Simulation summary

Calculations on an oxygen substitutional on nitrogen (ON) (next to 4 Cr, 1 Mo and 1 Ta) in TaMo2CrN2 (P4mm, No. 99) (1 out of 8) with r²SCAN yield a lattice parameter along the a axis of 3.059 angstrom, a c of 7.642 angstrom, an average of the 6 shortest interatomic distances from the doping site of 2.203 angstrom and a ΔV_atom/V_atom of 0.344 %.
With HSE, we obtain for Zr2FePtSb2 (I-42d, No. 122) a lattice parameter along the a axis of 6.216 angstrom, a c of 12.31 angstrom, a density ρ of 9.452 g/cm3, a mean nearest-neighbour distance of 2.648 angstrom and an average distance between Sb and its 10 nearest neighbours of 2.933 angstrom.
With r²SCAN, we obtain for Zr substituting for Hf in HfPdSi (Pnma) (1 in 16) a lattice parameter along the a axis of 6.581 angstrom, a b-axis lattice constant of 3.867 angstrom, a c of 7.568 angstrom, an average of the 15 shortest interatomic distances from the doping site of 3.047 angstrom and a ΔV_atom/V_atom of 0.157 %.
Calculations on a gold substitutional on silver (AuAg) (site 1 of 5) in Ag12AlSn3 (P4/mmm, No. 123) (dopant: Au, 4.17%) with r²SCAN (remark: doubtful: differences from other cells or methods may come from unequal k-meshes, smearings or other settings) yield a lattice parameter along the a axis of 4.182 angstrom and a c of 16.72 angstrom.
With r²SCAN, we obtain for an antimony substitutional on germanium (SbGe) (next to 2 Ge and 2 Sn) in Sn3Ge5 (P-4m2, No. 115) (1 out of 20) a lattice parameter along the a axis of 4.294 angstrom, a c of 12.10 angstrom, an average of the 4 shortest interatomic distances from the doping site of 2.771 angstrom and a ΔV_atom/V_atom of 2.188 %.
With r²SCAN, we obtain for Zn8S3O2SeTe2 (Pmm2, No. 25) a lattice parameter along the a axis of 3.850 angstrom, a b-axis lattice constant of 7.731 angstrom, a c of 10.62 angstrom, a density ρ of 5.173 g/cm3, a mean nearest-neighbour distance of 2.214 angstrom and an average distance from Zn to the nearest atom of 2.134 angstrom.
Calculations on a chromium substitutional on vanadium (Cr(V)) (6-fold site) in Ta4V9 (R-3m, No. 166) (1 out of 36) with r²SCAN yield a lattice parameter along the a axis of 4.969 angstrom, a c of 27.11 angstrom, an average of the 6 shortest interatomic distances from the doping site of 2.480 angstrom and a ΔV_atom/V_atom of -0.209 %.
With HSE, we obtain for an yttrium substitutional on strontium (YSr) in SrSc2TiO6 (Pmn21, No. 31) (1 out of 4) a lattice parameter along the a axis of 7.890 angstrom, a b-axis lattice constant of 5.616 angstrom, a c of 5.342 angstrom, an average of the 8 shortest interatomic distances from the doping site of 2.466 angstrom and a ΔV_atom/V_atom of -0.256 %.
With r²SCAN, we obtain for an arsenic substitutional on tellurium (AsTe) (next to 2 Cd and 2 Mg) in Mg3CdTe4 (P-4m2, No. 115) (1 out of 16) a lattice parameter along the a axis of 4.541 angstrom, a c of 13.07 angstrom, an average of the 4 shortest interatomic distances from the doping site of 2.615 angstrom and a ΔV_atom/V_atom of -1.359 %.
With r²SCAN, we obtain for Nb2Pt (P4/nmm, No. 129) a lattice parameter along the a axis of 3.349 angstrom, a c of 9.213 angstrom, a density ρ of 12.24 g/cm3, a mean nearest-neighbour distance of 2.739 angstrom and an average distance between Pt and its 14 nearest neighbours of 2.977 angstrom.
Calculations on a tantalum substitutional on vanadium (Ta(V)) in VW2GeSi5 (I4mm, No. 107) (1 out of 4) with r²SCAN yield a lattice parameter along the a axis of 3.211 angstrom, a c of 23.70 angstrom, an average of the 10 shortest interatomic distances from the doping site of 2.661 angstrom and a ΔV_atom/V_atom of 1.169 %.
With r²SCAN, we obtain for a tin substitutional on aluminum (SnAl) (next to 4 Al and 8 Pt) in Pt4CuAl3 (C2/m, No. 12) (1 out of 12) a lattice parameter along the a axis of 5.671 angstrom, a b-axis lattice constant of 5.670 angstrom, a c of 7.653 angstrom, an average of the 12 shortest interatomic distances from the doping site of 2.776 angstrom and a ΔV_atom/V_atom of 1.752 %.
Calculations on a strontium substitutional on niobium (SrNb) in Nb3Ir (Pm-3n, No. 223) (1 out of 24) with r²SCAN yield a lattice parameter along the a axis of 5.177 angstrom, an average of the 14 shortest interatomic distances from the doping site of 3.081 angstrom and a ΔV_atom/V_atom of 1.755 %.
Calculations on a sulfur substitutional on phosphorus (SP) in SmRu2P2 (I4/mmm, No. 139) (dopant: S, 10%) with GGA-PBEsol yield a lattice parameter along the a axis of 4.000 angstrom, a c of 10.09 angstrom, an average of the 5 shortest interatomic distances from the doping site of 2.430 angstrom and a ΔV_atom/V_atom of 1.098 %.
Calculations on a germanium substitutional on indium (GeIn) (next to 12 Cu, 3 In and 1 Mg) in MgCu8In3 (P3m1, No. 156) (1 out of 9) with r²SCAN yield a lattice parameter along the a axis of 5.024 angstrom, a c of 7.859 angstrom, an average of the 16 shortest interatomic distances from the doping site of 2.923 angstrom and a ΔV_atom/V_atom of -0.595 %.
With GGA-PBEsol, we obtain for Rh substituting for Si in Ni3Si (Pm-3m) (1 in 8) a lattice parameter along the a axis of 3.476 angstrom, an average of the 12 shortest interatomic distances from the doping site of 2.497 angstrom and a ΔV_atom/V_atom of 1.260 %.
Calculations on RuNi3Al4 (P4/mmm) with r²SCAN yield a lattice parameter along the a axis of 2.956 angstrom and a c of 11.16 angstrom.
In experiments on AgInO2 (R-3m), a = 3.277, c = 18.887 Å (3-layer polytype, powder XRD). With r²SCAN, we obtain for delafossite AgInO2 (R-3m) a lattice parameter along the a axis of 3.284 angstrom and a c of 18.95 angstrom.
With r²SCAN, we obtain for Cd4Zn3SeTe6 (R3m, No. 160) a lattice parameter along the a axis of 4.452 angstrom and a c of 76.81 angstrom.
Calculations on Sn substituting for As (site 5 of 5) in GaAl5As5Sb (Pm) (1 in 20) with r²SCAN yield a lattice parameter along the a axis of 7.102 angstrom, a b-axis lattice constant of 4.075 angstrom, a c of 10.00 angstrom, an average of the 4 shortest interatomic distances from the doping site of 2.613 angstrom and a ΔV_atom/V_atom of 1.162 %.
Calculations on a gallium substitutional on carbon (GaC) in Sr2CN2ClBr (Cm, No. 8) (dopant: Ga, 12.5%) with HSE yield a lattice parameter along the a axis of 9.945 angstrom, a b-axis lattice constant of 4.295 angstrom, a c of 7.503 angstrom, an average of the 2 shortest interatomic distances from the doping site of 1.757 angstrom and a ΔV_atom/V_atom of 1.352 %.
With r²SCAN, we obtain for a nitrogen substitutional on carbon (NC) (next to 6 Ti) in TaNb4Ti2C7 (R-3m, No. 166) (dopant: N, 14.3%) a lattice parameter along the a axis of 3.132 angstrom, a c of 53.64 angstrom, an average of the 6 shortest interatomic distances from the doping site of 2.191 angstrom and a ΔV_atom/V_atom of -0.823 %.
With HSE, we obtain for S substituting for Cl in a sheet of TlOCl (1 in 8) a lattice parameter along the a axis of 3.686 angstrom, a b-axis lattice constant of 4.187 angstrom, a z_max − z_min of the atomic positions of 5.839 angstrom, an average of the 2 shortest interatomic distances from the doping site of 2.615 angstrom and a ΔA_atom/A_atom of 0.101 %.
Calculations on YSc2In3N6 (P4/mmm, No. 123) with r²SCAN yield a lattice parameter along the a axis of 3.304 angstrom and a c of 13.86 angstrom.
When RuP (Pnma) is measured, the density is 8.194 g/cm³ (x-ray). With GGA-PBEsol, we obtain for RuP (C2/m, No. 12) a lattice parameter along the a axis of 5.976 angstrom, a b-axis lattice constant of 6.735 angstrom, a c of 3.111 angstrom, a density ρ of 8.199 g/cm3, a mean nearest-neighbour distance of 2.379 angstrom and an average distance between Ru and its 6 nearest neighbours of 2.411 angstrom.
Calculations on K2CoS2 (Ibam) with HSE (remark: not the ground state) yield a lattice parameter along the a axis of 6.777 angstrom, a b-axis lattice constant of 12.64 angstrom and a c of 6.187 angstrom.
Calculations on a lead substitutional on tin (PbSn) in SnTiO3 (P-1, No. 2) (1 out of 6) with HSE yield a lattice parameter along the a axis of 3.692 angstrom, a b-axis lattice constant of 6.395 angstrom, a c of 6.802 angstrom, an average of the 3 shortest interatomic distances from the doping site of 2.338 angstrom and a ΔV_atom/V_atom of 0.209 %.
Calculations on Ta2Sn3Se10 (P-1, No. 2) with r²SCAN+D3(BJ) yield a lattice parameter along the a axis of 3.685 angstrom, a b-axis lattice constant of 7.236 angstrom and a c of 14.41 angstrom.
With r²SCAN, we obtain for a titanium substitutional on aluminum (TiAl) (site 3 of 4) in Al4PAs3 (Pmn21, No. 31) (1 out of 16) a lattice parameter along the a axis of 4.000 angstrom, a b-axis lattice constant of 15.98 angstrom, a c of 5.619 angstrom, an average of the 4 shortest interatomic distances from the doping site of 2.476 angstrom and a ΔV_atom/V_atom of 0.790 %.
Calculations on Sc8C2O (C2/m, No. 12) with r²SCAN yield a lattice parameter along the a axis of 11.22 angstrom, a b-axis lattice constant of 6.669 angstrom and a c of 5.587 angstrom.
Calculations on a silicon substitutional on aluminum (SiAl) in SrPt3Al2 (P6/mmm, No. 191) (dopant: Si, 25%) with r²SCAN yield a lattice parameter along the a axis of 5.681 angstrom, a c of 3.868 angstrom, an average of the 6 shortest interatomic distances from the doping site of 2.500 angstrom and a ΔV_atom/V_atom of -1.192 %.
With r²SCAN, we obtain for Sc4PdNi2Zn (R-3m, No. 166) a lattice parameter along the a axis of 4.571 angstrom and a c of 22.40 angstrom.